Calculated properties

Ag1 Al1 Pt1 Rh1 (space group #216), under 15 GPa; r2SCAN meta-GGA; density of states within about 0.2 eV of the Fermi level: 0.511 states/eV per atom; mean Fermi velocity: 4.950 10⁵ m/s
Hf2 Si4 Ta1 V1 (space group #47), under 12 GPa; DFT (PBEsol); density of states within about 0.2 eV of the Fermi level: 0.468 states/eV per atom
Se5 Sn2 Te1 V1 (space group #156); r2SCAN meta-GGA; density of states within about 0.2 eV of the Fermi level: 0.452 states/eV per atom; spin polarisation near the Fermi level: 63.61 %; largest spin moment on one atom: 1.733 μB
Mn7 Si1 (space group #225); DFT (PBEsol) (remark: doubtful); density of states within about 0.2 eV of the Fermi level: 1.298 states/eV per atom; spin polarisation near the Fermi level: 10.76 %; largest spin moment on one atom: 1.455 μB
Al1 Mo5 (space group #65), biaxial ε∥ = -0.75%, (010) plane; HSE06 hybrid DFT; density of states within about 0.2 eV of the Fermi level: 0.646 states/eV per atom; energy relative to the unstrained cell: 1.992 meV/atom; mean in-plane stress, positive in tension: -2.753 GPa
UIr2Si2 (space group P4/nmm); DFT-LDA (remark: not the ground state); density of states within about 0.2 eV of the Fermi level: 1.541 states/eV per atom; spin polarisation near the Fermi level: 70.56 %; largest spin moment on one atom: 0.930 μB [expt.: ordered moment 0.1 μB (for U, neutron diffraction)]
Ge1 Sc1 Y1 (space group #139), at the lattice parameters of YNbGe; r2SCAN meta-GGA; density of states within about 0.2 eV of the Fermi level: 1.173 states/eV per atom
SrTaO3 (space group I4/mcm); r2SCAN meta-GGA; density of states within about 0.2 eV of the Fermi level: 0.236 states/eV per atom
Ge3 P1 Ta4 (space group #166); optPBE-vdW; density of states within about 0.2 eV of the Fermi level: 0.398 states/eV per atom
As2 Ba1 Sb1 (space group #12), under 2 GPa; r2SCAN meta-GGA; density of states within about 0.2 eV of the Fermi level: 0.069 states/eV per atom
CdCo2AsP (space group I4mm); r2SCAN meta-GGA; density of states within about 0.2 eV of the Fermi level: 0.325 states/eV per atom; spin polarisation near the Fermi level: 24.63 %; largest spin moment on one atom: 0.690 μB
Cu1 Mo1 (space group #51); HSE06 hybrid DFT; density of states within about 0.2 eV of the Fermi level: 0.451 states/eV per atom; mean Fermi velocity: 6.193 10⁵ m/s
Fe5 Ga1 (space group #123); r2SCAN meta-GGA; density of states within about 0.2 eV of the Fermi level: 0.632 states/eV per atom; spin polarisation near the Fermi level: -48.19 %; shear modulus (Hill average): 57.41 GPa; Young's modulus (Hill average): 153.6 GPa; elastic constant C11: 190.9 GPa; elastic constant C12: 153.8 GPa
Al1 Cu2 Ti1 (space group #194); DFT (PBEsol); density of states within about 0.2 eV of the Fermi level: 0.434 states/eV per atom
Lu1 Si2 Y1 (space group #38); r²SCAN+D3(BJ); density of states within about 0.2 eV of the Fermi level: 0.447 states/eV per atom; mean Fermi velocity: 5.088 10⁵ m/s
C1 Ga2 Sc4 (space group #139); vdW-DF-cx; density of states within about 0.2 eV of the Fermi level: 0.469 states/eV per atom